Simulation summary

With AM05, we obtain for RbSbCl₃F (P1) a conduction-band effective mass of 0.68 m₀.
Calculations on PbSbO₂Br (I4mm) with HSE06 yield a theoretical smallest direct gap of 3.107 eV. Experiment gives PbSbO2Br (alloy, I4/mmm) a band gap of 2.67 eV (UV/Vis diffuse reflectance).
With PBEsol, we obtain for Sr₂Ir₂InSi (strontium iridium indium silicide) (P4mm) an enthalpy of formation of -0.52 eV atom⁻¹.
Calculations on CsClF₆ (R3̄) (-0.8% (0001) biaxial strain) with LDA yield an atomic volume of 15.1 A^3/atom.